DFT results

According to vdW-DF2, cubic Pt₃Ho (Pm3̄m) has a lattice parameter a of 4.250 Å. As measured, it has a = 4.058 Å (ordered Cu3Au type).

At the r²SCAN+rVV10 level, C15 YIr2 (Fd-3m) shows a heat of formation of -0.9 eV/atom. Experimentally, it has a formation enthalpy of -178 kJ/mol (give or take 0.029, by direct-synthesis calorimetry).

At the r2SCAN level, B1 MgS (remark: of the electrons alone, at long wavelengths) shows a refraction index of 2.19. When MgS (Fm-3m) is measured, the refractive index is 2.271 (B1, at 589 nm).

At the RPBE level, MnSiO₃ clinopyroxene (remark: in its own antiferromagnetic order) shows a net magnetization of 0.0 μB/atom.